DFT results

Calculations on magnesium zinc oxide (MgZnO2) (P3m1) ((0001) plane strained biaxially by -1.2%) with GGA-PBEsol yield a unit-cell parameter a of 3.192 angstrom, a unit-cell edge length c of 15.92 angstrom, a calculated density of 4.317 g/cc, a mean nearest-neighbour distance of 1.964 angstrom, a shortest bond length from Zn to its first coordination sphere of 1.965 angstrom and a maximum distance from Zn to its first-shell neighbors of 1.973 angstrom. Calculations on Ga6Al2PAs7 (P3m1) with GGA-PBEsol yield a unit-cell parameter a of 3.977 angstrom, a unit-cell edge length c of 26.19 angstrom, a calculated density of 4.757 g/cc and a mean nearest-neighbour distance of 2.434 angstrom. With r²SCAN, we obtain for hafnium zirconium oxide (Hf2ZrO6) (P-3m1) a unit-cell parameter a of 3.573 angstrom, a unit-cell edge length c of 8.752 angstrom, a calculated density of 9.339 g/cc, a mean nearest-neighbour distance of 2.178 angstrom, a shortest bond length from Zr to its first coordination sphere of 2.195 angstrom and a maximum distance from Zr to its first-shell neighbors of 2.214 angstrom. With GGA-PBEsol, we obtain for titanium tungsten chromium carbide (TiWCr2C2) (P4mm) (ε_[110] = +0.75%, uniaxial) a unit-cell parameter a of 3.031 angstrom, a unit-cell edge length c of 6.991 angstrom, a calculated density of 9.299 g/cc, a mean nearest-neighbour distance of 1.977 angstrom, a shortest bond length from W to its first coordination sphere of 2.095 angstrom and a maximum distance from W to its first-shell neighbors of 2.152 angstrom. Calculations on HfNb2CN2 (P3m1) ((0001) plane strained biaxially by -1.5%) with LDA yield a unit-cell parameter a of 3.083 angstrom, a unit-cell edge length c of 7.771 angstrom, a calculated density of 10.50 g/cc, a mean nearest-neighbour distance of 2.189 angstrom, a shortest bond length from C to its first coordination sphere of 2.182 angstrom and a maximum distance from C to its first-shell neighbors of 2.221 angstrom. Calculations on K2Co3ZrF12 (R-3m) with PBE+U yield a unit-cell parameter a of 7.406 angstrom and a unit-cell edge length c of 19.64 angstrom. Calculations on potassium manganese fluoride (KMnF3) (P4/mmm) with r²SCAN (remark: doubtful) yield a unit-cell parameter a of 4.185 angstrom and a unit-cell edge length c of 4.179 angstrom. Experiment gives PbTiO3 (P4mm) a = 3.896, c = 4.144 Å (tetragonal perovskite, 298 K) and a density of 7.95 g/cm³ (tetragonal, single crystal, 293 K). Calculations on tetragonal PbTiO3 (P4mm) with GGA-PBEsol yield a unit-cell parameter a of 3.874 angstrom, a unit-cell edge length c of 4.197 angstrom, a calculated density of 7.989 g/cc, a mean nearest-neighbour distance of 1.998 angstrom, a shortest bond length from Pb to its first coordination sphere of 2.507 angstrom and a maximum distance from Pb to its first-shell neighbors of 2.782 angstrom. As measured, unstrained ZnO (zinc-blende, F-43m) has a = 4.47 Å. As measured, unstrained ZnO (zincite, P63mc) has a density of 5.6 g/cm³ (synthetic). Calculations on zinc oxide (ZnO) (F-43m) (ε_[111] = +3%, uniaxial) with GGA-PBEsol yield a unit-cell parameter a of 4.577 angstrom, a calculated density of 5.642 g/cc, a mean nearest-neighbour distance of 1.981 angstrom, a shortest bond length from Zn to its first coordination sphere of 1.981 angstrom, a maximum distance from Zn to its first-shell neighbors of 1.986 angstrom and a mean strain normal to the load axis of -0.908 %. Calculations on zirconium manganese silicide (Zr3Mn8Si) (P3m1) (nonmagnetic calculation) with GGA-PBEsol yield a unit-cell parameter a of 4.776 angstrom, a unit-cell edge length c of 7.926 angstrom, a calculated density of 7.862 g/cc and a mean nearest-neighbour distance of 2.474 angstrom. Calculations on Zn2PBr (R3m) ((0001) plane strained biaxially by +1%) with PBE+D3(BJ) yield a unit-cell parameter a of 4.025 angstrom, a unit-cell edge length c of 20.24 angstrom, a calculated density of 4.239 g/cc, a mean nearest-neighbour distance of 2.370 angstrom, a shortest bond length from Br to its first coordination sphere of 2.650 angstrom and a maximum distance from Br to its first-shell neighbors of 2.650 angstrom. Calculations on sodium tin lead iodide (Na2SnPbI6) (P4/mmm) with GGA-PBEsol yield a unit-cell parameter a of 8.701 angstrom, a unit-cell edge length c of 6.181 angstrom, a calculated density of 4.021 g/cc and a mean nearest-neighbour distance of 3.320 angstrom. Calculations on scandium silver carbide (ScAg3C) (Pm-3m) with LDA yield a unit-cell parameter a of 4.257 angstrom, a calculated density of 8.193 g/cc and a mean nearest-neighbour distance of 2.305 angstrom. Calculations on zirconium titanium nitride (ZrTiN2) (R-3m) ((0001) plane strained biaxially by -0.8%) with GGA-PBEsol yield a unit-cell parameter a of 3.081 angstrom, a unit-cell edge length c of 15.26 angstrom, a calculated density of 6.635 g/cc, a mean nearest-neighbour distance of 2.161 angstrom, a shortest bond length from Zr to its first coordination sphere of 2.243 angstrom and a maximum distance from Zr to its first-shell neighbors of 2.243 angstrom. As measured, CdTe (F-43m) has a = 6.44 Å (zincblende (B3)) and a density of 5.87 g/cm³ (zincblende). With GGA-PBE, we obtain for sphalerite-type CdTe a unit-cell parameter a of 6.629 angstrom, a calculated density of 5.474 g/cc and a mean nearest-neighbour distance of 2.870 angstrom. Experimentally, unstrained GeSSe (β) has a density of 3.6 g/cm³ (after shock compression). With PBE+D3(BJ), we obtain for GeSSe (P3m1) (ε_[11-20] = -1%, uniaxial) a unit-cell parameter a of 3.504 angstrom, a unit-cell edge length c of 11.76 angstrom, a calculated density of 4.912 g/cc, a mean nearest-neighbour distance of 2.487 angstrom, a shortest bond length from S to its first coordination sphere of 2.434 angstrom and a maximum distance from S to its first-shell neighbors of 2.457 angstrom. With GGA-PBE, we obtain for In2Ga2PSbAs2 (C2) a unit-cell parameter a of 13.32 angstrom, a b of 6.041 angstrom, a unit-cell edge length c of 6.041 angstrom, a calculated density of 5.122 g/cc, a mean nearest-neighbour distance of 2.512 angstrom and a lattice angle β of the conventional cell of 116.4 °. With GGA-PBEsol, we obtain for the W-Mo compound WMo2 (Fmmm) (ε_[001] = -1%, uniaxial) a unit-cell parameter a of 3.145 angstrom, a b of 4.458 angstrom, a unit-cell edge length c of 13.20 angstrom, a calculated density of 13.48 g/cc, a mean nearest-neighbour distance of 2.701 angstrom and a shortest bond length from W to its first coordination sphere of 2.708 angstrom. With PBE+U, we obtain for EuMn6Ga2Sn4 (P6/mmm) a unit-cell parameter a of 5.424 angstrom and a unit-cell edge length c of 8.911 angstrom. Calculations on CuPt-ordered InGaAs2 ((0001) plane strained biaxially by +2.4%) with GGA-PBE yield a unit-cell parameter a of 4.324 angstrom, a unit-cell edge length c of 20.50 angstrom, a calculated density of 5.019 g/cc, a mean nearest-neighbour distance of 2.561 angstrom, a shortest bond length from As to its first coordination sphere of 2.489 angstrom and a maximum distance from As to its first-shell neighbors of 2.680 angstrom. Calculations on lithium niobium oxide (LiNbO2) (P3m1) with PBE+D3(BJ) yield a unit-cell parameter a of 2.887 angstrom, a unit-cell edge length c of 21.56 angstrom, a calculated density of 5.625 g/cc, a mean nearest-neighbour distance of 2.060 angstrom, a shortest bond length from O to its first coordination sphere of 1.921 angstrom and a maximum distance from O to its first-shell neighbors of 2.153 angstrom. With LDA, we obtain for SnSi2O6 (C222) (+1% uniaxial strain along [010]) a unit-cell parameter a of 5.151 angstrom, a b of 9.525 angstrom, a unit-cell edge length c of 5.785 angstrom, a calculated density of 3.170 g/cc, a mean nearest-neighbour distance of 1.636 angstrom and a shortest bond length from O to its first coordination sphere of 1.597 angstrom. When Bi (A7, R-3m) is measured, the density is 9.8 g/cm³ (293 K). When Bi (Cmce) is measured, a = 4.53, c = 4.87 Å (film, 1 layer, 295 K, STM, on the paper's own axes). With GGA-PBE, we obtain for Bi-IV a unit-cell parameter a of 11.56 angstrom, a b of 6.803 angstrom, a unit-cell edge length c of 6.633 angstrom, a calculated density of 10.64 g/cc, a mean nearest-neighbour distance of 3.323 angstrom and a shortest bond length from Bi to its first coordination sphere of 3.297 angstrom. With GGA-PBE, we obtain for the Dy-Ni-Sn compound Dy3Ni2Sn3 (Cmcm) a unit-cell parameter a of 4.437 angstrom, a b of 10.76 angstrom and a unit-cell edge length c of 14.88 angstrom.